vdW-DF-cx predicts that a (100) film of TaMo (thickness ≈ 10 Å, W substituted for the outermost Ta) (remark: doubtful) has a net moment of 0.14 μB/atom.
PBE predicts that the (110) surface of chalcopyrite MgSiN2 [I-42d] (4.9 Å film) has an electron affinity of 3.06 eV.
PBE gives a (010) film of IrNiSi2 (ca. 12 Å thick, in the ordered crystal's own setting, outermost Ir sites occupied by Ru) a mean distance to the nearest neighbour of 2.319 Å, a height between the outermost atoms of 10.91 Å and a distance from a replaced site to the nearest atom of the rest of the film of 2.294 Å.
PBEsol gives CuAu-ordered GaAs0.5P0.5 a bulk modulus of 77 GPa.
PBE gives PtTe2 [P-3m1] a volume of 26.8 Å³/atom. In the lab, PtTe2 (P-3m1) shows a volume of 24.43 Å³/atom (diffraction).
PBEsol predicts that the MnPtAs(110) surface [F-43m] (t_film = 6.3 Å) has a mean distance to the nearest neighbour of 2.524 Å, a distance between the film's outermost nuclei of 4.355 Å and a shortest distance between two atoms of 2.474 Å.
PET-OMat-S (machine-learned potential) gives Pt2SSeTe2 [P3m1] an elastic constant C44 of 28.43 GPa.
WC predicts that Hf2ZrC3 [P-3m1] has a density of states within about 0.2 eV of the Fermi level of 0.142 states/eV per atom.
PBE predicts that Y substituting for Ca (next to 1 Ca, 12 Mg and 3 Sr) in SrCa3Mg8 [P3m1] (1 in 9) has a substitution energy of 0.20 eV.
MACE-MPA-0 (machine-learned potential) gives the TiCoSi(10-10) surface [P-62m] (t_film = 20.6 Å) a surface energy of 2.71 J/m2.
PET-OMat-S (machine-learned potential) gives the ReFe3(0001) surface [P63/mmc] (t_film = 4.0 Å) a surface energy of 2.71 J/m2.
r2SCAN gives the ordered InP0.5As0.5(11-20) surface [R3m] (t_film = 10.6 Å) an electron affinity of 4.05 eV.
LDA gives LiPt [P-6m2] (remark: doubtful) a density of states within about 0.2 eV of the Fermi level of 0.284 states/eV per atom.
r2SCAN+D4 gives neutral hydrogen at an interstitial site (H_i) in diamond (C) (supercell size: 32 atoms, reference: pure elements) (remark: doubtful: it includes the strain energy of another functional's geometry) a defect formation energy of 4.94 eV.
r2SCAN gives the B2 TiRu(110) surface [Pm-3m] (t_film = 10.9 Å) a work function of 4.57 eV.
PBEsol predicts that a selenium substitutional on nitrogen (Se_N) in TaNbCN [P3m1] (x_Se = 11.1%) has a density of states within about 0.4 eV of the Fermi level of 0.476 states/eV per atom.
PW91 predicts that a (0001) film of Ru2Ir (about 13 Å thick ({111} on the underlying cubic axes), with Ag for the outermost Ru) has a work function of 4.89 eV.
LDA gives SnGeSiC [Pmn21] a density of states within about 0.4 eV of the Fermi level of 0.295 states/eV per atom.
r2SCAN predicts that AlGa2F9 [P-3m1] (remark: doubtful: it includes the strain energy of another functional's geometry) has an energy of mixing from AlF3 and GaF3 in the Pm-3m structure of 4.415 meV/atom.
r2SCAN predicts that a neutral molybdenum vacancy defect (Vac_Mo) in MoB2 [P63/mmc] (48 atoms per supercell) has a mean outward shift of the defect site's first shell of neighbours of -0.041 Å and a largest shift of a host atom of 0.083 Å.
r2SCAN gives a (11-20) film of TaNbC (about 9 Å thick, with Hf for the outermost Ta) a work function of 3.24 eV.
PET-OMat-S+D3(BJ) (machine-learned potential) gives neutral copper at an interstitial site (Cu_i) in ZrPtSi [F-43m] (supercell size: 24 atoms, reference: pure elements) a defect formation energy of 1.10 eV.
PBEsol predicts that P substituting for Te in W2Se3Te [P3m1] (1 in 4) (remark: doubtful: it includes the strain energy of another functional's geometry) has a substitution energy of -0.07 eV.
PBEsol gives Cs4Au7Sn2 [R-3m] an energy of formation of -0.33 eV/atom.
PBEsol gives Bi2SeSI2 [Pmc21] (remark: doubtful: the cell and its end members may not have kept one structure) an energy of mixing from BiSI and BiSeI in the Pnma structure of 3.345 meV/atom.
PBE predicts that a nitrogen substitutional on oxygen (N_O) in ordered Sr0.5Ca0.5O [R-3m] (1-in-14 replacement) has a calculated widest gap near the Fermi level of 2.039 eV and a calculated gap between filled and empty levels of 0.415 eV.
r2SCAN predicts that a nitrogen substitutional on carbon (N_C) (site 2 of 6) in TiSiC2 [P3m1] (1-in-24 replacement) has a net spin moment of the cell of 0.996 μB and a largest spin moment on one atom of 0.104 μB.
PBEsol predicts that a gallium substitutional on nickel (Ga_Ni) (next to 6 Cu and 6 Ni) in CoNi2Cu3 [P3m1] (x_Ga = 25%) has a largest spin moment on one atom of 1.621 μB.
PBEsol+D3(BJ) gives ordered InP0.5Sb0.5 [P-4m2] an energy of formation of -0.03 eV/atom.
r2SCAN gives Hf substituting for Ta in Li2TaSbO6 [R3] (1 in 4) a net spin moment of the cell of 0.999 μB and a largest spin moment on one atom of 0.095 μB.
PBEsol gives a phosphorus substitutional on germanium (P_Ge) (site 5 of 6) in ordered Ge0.75Si0.25 [P3m1] (1-in-24 replacement) a lattice constant a of 3.969 Å, a lattice constant c of 12.92 Å, a mean distance from the doped site to its 4 nearest neighbours of 2.400 Å and a change in volume per atom of -0.471 %.
r2SCAN gives rock-salt TaC [Fm-3m] a bulk modulus of 340 GPa. As measured, it has a bulk modulus of 330 GPa (298 K, isothermal).